When zinc-blende ZnS is calculated with PBEsol, the bulk modulus is 79 GPa. Experimentally, it has a bulk modulus of 76.6 GPa (β).
When Pb2SnSTe2 [P-3m1] is calculated with PBEsol, the bulk modulus is 50 GPa.
We ran PBEsol on TaWMoAl [F-43m] and found that its bulk modulus is 225 GPa.
When HfMoC [P3m1] is calculated with PET-OMat-S (machine-learned potential), the bulk modulus is 198 GPa.
When BeZnSe2 [P-4m2] is calculated with PBEsol, the bulk modulus is 73 GPa.
When NbSiC2 [R3m] is calculated with PBEsol, the bulk modulus is 201 GPa.
When ordered Mg0.75Zn0.25O [Pm-3m] is calculated with PBEsol, the bulk modulus is 168 GPa.
When ordered Mg0.5Zn0.5Te [R3m] is calculated with PBEsol, the bulk modulus is 42 GPa.
When θ-Al2Cu [I4/mcm] is calculated with PBEsol, the bulk modulus is 109 GPa. When it is measured, the bulk modulus is 117 GPa (powder, equation of state fit).
When Nb2Zr2CN [P4mm] is calculated with PBEsol, the bulk modulus is 195 GPa.
When Mg4Ni3AgSb4 [P-43m] is calculated with PET-OMAD-S (machine-learned potential), the bulk modulus is 80 GPa.
We ran PET-OMAD-S (machine-learned potential) on ScAg2Al [Fm-3m] and found that its bulk modulus is 97 GPa.
We ran PET-MAD-S 1.6 (machine-learned potential) on ordered WGe0.5Si1.5 [P4mm] and found that its bulk modulus is 191 GPa.
When CdTe [Cmc21] is calculated with PBEsol, the bulk modulus is 41 GPa. As measured, CdTe (zincblende, F-43m) has a bulk modulus of 42.5 GPa (ultrasonic).
When ordered Zn0.75Cd0.25Se [P-43m] is calculated with PET-OMAD-S (machine-learned potential), the bulk modulus is 59 GPa.
When zinc-blende CdSe [F-43m] (+0.5% biaxial strain in the (001) plane) is calculated with PBEsol, the bulk modulus is 50 GPa. In the lab, unstrained CdSe (P63mc) shows a bulk modulus of 53 GPa.